We ran PET-OMAD-S (machine-learned potential) on HfGeN2 [P4/mmm] (remark: without LO-TO splitting) and found that its highest-frequency Γ mode without LO–TO splitting is 481 1/cm.
In the lab, NaBr (Fm-3m) shows a highest zone-centre phonon of 135 cm⁻¹ (film, far-infrared transmission). We ran PET-OMat-S (machine-learned potential) on NaCl-type NaBr (remark: without LO-TO splitting) and found that its highest-frequency Γ mode without LO–TO splitting is 122 1/cm.
When Hf1 O8 Si1 Zr2 [No. 25] is calculated with SevenNet-0+D3(BJ) (machine-learned potential) (remark: without LO-TO splitting), the highest-frequency Γ mode without LO–TO splitting is 720 1/cm.
When In1 N7 Sc6 [No. 12] is calculated with DFT (PBEsol) (remark: without LO-TO splitting), the highest-frequency Γ mode without LO–TO splitting is 623 1/cm.
We ran PET-OMat-S (machine-learned potential) on NbPO5 [P4/nmm] (-1% biaxial strain in the (001) plane) (remark: without LO-TO splitting) and found that its highest-frequency Γ mode without LO–TO splitting is 1151 1/cm.
We ran SevenNet-0 (machine-learned potential) on NbSi2C3 [P3m1] (remark: without LO-TO splitting) and found that its highest-frequency Γ mode without LO–TO splitting is 817 1/cm.
When Ba2 O6 Sn1 Ti1 [No. 123] (+1.5% (001) biaxial strain) is calculated with rigid-ion Morse (force field) (remark: without LO-TO splitting), the highest-frequency Γ mode without LO–TO splitting is 707 1/cm.
We ran DFT (PBEsol) on MnPtSb [F-43m] (remark: without LO-TO splitting) and found that its highest-frequency Γ mode without LO–TO splitting is 177 1/cm.
When Al1 O3 Y1 [No. 155] is calculated with DFT (PBE) (remark: without LO-TO splitting), the highest-frequency Γ mode without LO–TO splitting is 679 1/cm.
When Ag1 Br1 Cl1 Na1 [No. 160] is calculated with RPBE (remark: without LO-TO splitting), the highest-frequency Γ mode without LO–TO splitting is 147 1/cm.
We ran DFT (LDA) on Bi1 Cs2 F6 Tl1 [No. 225] (remark: without LO-TO splitting) and found that its highest-frequency Γ mode without LO–TO splitting is 470 1/cm.
We ran SevenNet-0 (machine-learned potential) on Cu1 Na1 Sn1 [No. 194] (remark: doubtful: it relaxed to a cell whose proportions differ from the given one's by over 8%; without LO-TO splitting) and found that its highest-frequency Γ mode without LO–TO splitting is 256 1/cm.